First-principles data

With GAM, we obtain for Ga2ZnCuSr (I-4m2) (in the unit cell of SrAuZnGa2) a density of states within about 0.2 eV of the Fermi energy of 0.508 states/eV per atom.
With PET-OMAD-S (machine-learned potential), we obtain for Ir2Ti3Si3 (P-62m) an average volume per atom of 14.9 Å3/atom.
Calculations on Nb2NiAl8 (P4/mmm) with DFT-PBEsol yield a lowest Γ-point phonon frequency excluding acoustic modes (imaginary reported as negative) of 119.4 cm⁻¹, a phonon contribution to the basal-plane electrical resistivity at 300 K of 38.82 micro-ohm cm, a phonon-induced electrical resistivity in the c direction at 300 K of 53.17 micro-ohm cm, an electron-phonon coupling constant λ of 0.744 and a 300 K electron mean free path of 3.505 nm.
Calculations on GaInMo2O8 (Imm2) with DFT-PBEsol yield a lowest Γ-point phonon frequency excluding acoustic modes (imaginary reported as negative) of 91.18 cm⁻¹.
Calculations on SnTa2Mg (P4/mmm) with optB86b-vdW yield a formation enthalpy of 0.11 eV per atom.
With DFT-r2SCAN, we obtain for Ti2Pd3 (C2/m) (remark: without LO-TO splitting) a highest Γ-point phonon frequency of 261 cm⁻¹.
Calculations on Bi2SnZn (I-42d) (uniaxially strained by +0.75% along [001]) with DFT-r2SCAN yield an a-axis length of 6.487 Å, a c lattice constant of 13.22 Å, a ρ of 7.187 g cm⁻³, an average nearest-neighbor distance of 2.779 Å, a shortest Zn nearest-neighbour distance of 2.728 Å and a maximum first-shell Zn–neighbour separation r_max of 2.728 Å.
With DFT-r2SCAN, we obtain for Ru3Mn3Nb2TaTi3 (Cmm2) an average volume per atom of 14.3 Å3/atom.
Calculations on ScAl4N5 (I-4m2) (-2.25% uniaxial strain along [100]) with DFT-PBEsol yield a strain energy of 5.040 meV per atom and a uniaxial stress (tension positive) of -6.425 GPa.
With DFT-PBEsol, we obtain for silver tantalate (AgTaO3) (C2/m) ((010) biaxial strain, ε∥ = +1.6%, ε⊥ = 0) a strain energy of 4.857 meV per atom and a mean in-plane stress (negative in compression) of 3.282 GPa.
With DFT-r2SCAN, we obtain for BiYNa2Te4 (P2/m) (ε_biax = +1% in the (100) plane) an average volume per atom of 32.9 Å3/atom.
When Cs2Te (Pnma) is measured, the formation enthalpy is -363 kJ/mol (at 298.15 K, by solution calorimetry). Calculations on Cs2Te (Fm-3m) with PET-OMat-S+D3(BJ) (machine-learned potential) yield a formation enthalpy of -1.03 eV per atom.
With SevenNet-l3i5 (machine-learned potential), we obtain for YTi2S (R3m) (in the unit cell of Ti2InS) (remark: without LO-TO splitting) a highest Γ-point phonon frequency of 415 cm⁻¹.
With TPSS, we obtain for NaAg2AlF6 (Fm-3m) (remark: doubtful: it includes the strain energy of another functional's geometry) a formation enthalpy of -2.33 eV per atom.
With PET-OMat-S (machine-learned potential), we obtain for Pb4Se5S3 (Cm) an average volume per atom of 28.9 Å3/atom.
Calculations on Pd2NiTi (P4/mmm) with DFT-r2SCAN yield a density of states within about 0.2 eV of the Fermi energy of 0.448 states/eV per atom and an average band velocity magnitude at EF of 2.265 10⁵ m/s.